DFT results

compound & space group & case & expt. & functional & result \\
\hline
trigonal TlCdBiCl$_6$ & P312 & - & - & r2SCAN & wavenumber of the lowest-lying optical phonon at the Brillouin zone centre (negative if imaginary) 25.28 cm-1; average high-frequency dielectric constant 3.401; zero-frequency electronic refractive index (directional average) 1.844; n$_e$ − n$_o$ -0.079 \\
trigonal Ga$_4$AsSb$_3$ & P3m1 & - & - & PBEsol & wavenumber of the lowest-lying optical phonon at the Brillouin zone centre (negative if imaginary) 36.12 cm-1 \\
tetragonal Mg$_2$AgInSe$_4$ & I$\bar{4}$2m & - & - & PBEsol & wavenumber of the lowest-lying optical phonon at the Brillouin zone centre (negative if imaginary) 42.71 cm-1 \\
chalcopyrite ZnSnP2 & I-42d & +2% biaxial strain in the (001) plane & unstrained ZnSnP2 (I-42d): thermal conductivity 4.2 W/(m K) (polycrystal, 300 K, flash thermal diffusivity) & PBEsol & wavenumber of the lowest-lying optical phonon at the Brillouin zone centre (negative if imaginary) 81.62 cm-1; mean phonon thermal conductivity κ$_{ph}$ at a temperature of 300 K 34.47 W/m-K; κ$_{ph}$(300 K) perpendicular to the c axis 33.97 W/m-K; κ$_{ph}$ ∥ c at 300 K 35.47 W/m-K; directionally averaged lattice thermal conductivity at 300 K without isotope scattering 39.10 W/m-K \\
tetragonal YPt$_3$P & P4mm & -3% equibiaxial strain in (001) & - & HSE06 & wavenumber of the lowest-lying optical phonon at the Brillouin zone centre (negative if imaginary) 83.83 cm-1 \\
tetragonal K$_2$MnI$_5$Br & I4mm & - & - & r2SCAN & wavenumber of the lowest-lying optical phonon at the Brillouin zone centre (negative if imaginary) -30.45 cm-1 \\
hexagonal Ba$_2$SrCl$_6$ & P$\bar{6}$2m & - & - & r2SCAN+D3(BJ)-ATM & wavenumber of the lowest-lying optical phonon at the Brillouin zone centre (negative if imaginary) 57.23 cm-1; average high-frequency dielectric constant 3.125; zero-frequency electronic refractive index (directional average) 1.768; n$_e$ − n$_o$ -0.028 \\
GeIBr2 & C2/m & at 4 GPa & - & r2SCAN+D3(BJ) & wavenumber of the lowest-lying optical phonon at the Brillouin zone centre (negative if imaginary) 34.28 cm-1 \\